Calculated properties

Sn$_3$S$_2$Se [I4/mmm, tetragonal], lattice parameters set to Pb$_3$S$_2$Se values by DFT-PBEsol => computed band gap 0.00 eV
SiO2 [I41/amd], at 8 GPa by DFT (LDA) => computed band gap 6.47 eV; vs observed: SiO2 (amorphous, fused silica) at ambient pressure: band gap 9.0 eV (298 K)
nitratine (NaNO$_3$) by DFT (LDA) => computed band gap 2.86 eV
ZrTe$_2$ [P$\bar{3}$m1, trigonal], +1% biaxial strain parallel to (0001) by TPSS => computed band gap 0.00 eV
NbSTe [P$\bar{6}$m2, hexagonal], lattice parameters set to ReSTe values by r²SCAN+rVV10 => computed band gap 0.00 eV
Si$_2$CGe [P3m1, trigonal], -1% biaxial strain parallel to (0001) by DFT-PBEsol => computed band gap 0.00 eV
cubic CaTiO$_3$ [Pm$\bar{3}$m, cubic] by DFT-HSE06 => computed band gap 3.34 eV; vs observed: CaTiO3 (Pnma): band gap 3.4 eV (ceramic, approximate)
Rb2MgZnF6 [P4/mmm], -0.75% biaxial strain in the (001) plane by PBE+U => computed band gap 5.50 eV
LaPb3 [Pm-3m], on the lattice of LaSn3 by DFT-PBEsol => computed band gap 0.00 eV; vs observed: unstrained LaPb3 (Cu3Au type, Pm-3m): band gap 0 eV (a metal, no gap)
Hf$_4$TiSe$_{10}$, two-dimensional structure, ε$_{biax}$ = -1% in plane by DFT-PBEsol => computed band gap 0.00 eV
W$_4$S$_3$Se$_5$ [P3m1, trigonal], -1% biaxial strain parallel to (0001) by GFN1-xTB (tight binding) => computed band gap 1.17 eV
Mg4PI5 [P-62m] by PBE0@PBE => computed band gap 2.68 eV
LuGaYN3 [Imm2], at 12 GPa by PW91 => computed band gap 0.90 eV
InGaAl₂O₆ [#146], -2% uniaxial strain along [0001] by HSE06@PBE => computed band gap 5.01 eV
sinoite (Si$_2$N$_2$O) by HSE06@PBE => computed band gap 6.50 eV
Ga$_2$AlN$_3$ [Cm, monoclinic], +1.5% biaxial strain parallel to (001) by HSE06@PBE => computed band gap 3.69 eV; vs observed: Ga2AlN3 (alloy, P63mc): band gap 4.09 eV (film, photoluminescence peak)
La$_2$CuIn [P4/mmm, tetragonal] by DFT-PBEsol => computed band gap 0.00 eV
MnNi2Al [Fm-3m], +3% uniaxial strain along [001] by DFT (LDA) => computed band gap 0.00 eV
Na$_2$FeO$_4$ [Cmcm, orthorhombic], -0.8% biaxial strain parallel to (001) by DFT-HSE06 => computed band gap 2.86 eV
WTiCSi [R3m] by DFT-r2SCAN => computed band gap 0.00 eV
Li5NCl2 [R-3m], at 12 GPa by HSEsol => computed band gap 2.84 eV
rock-salt CsBr [Fm-3m] by DFT-r2SCAN => computed band gap 4.90 eV; vs observed: CsBr (Pm-3m): band gap 7.3 eV
PtPb3Se3Te [P4/mmm] by DFT-PBE => computed band gap 0.00 eV
wurtzite ZnS [P6$_3$mc, hexagonal] by optB88-vdW => computed band gap 2.15 eV; vs observed: band gap 3.91 eV (2H, 2 K, gap at Gamma)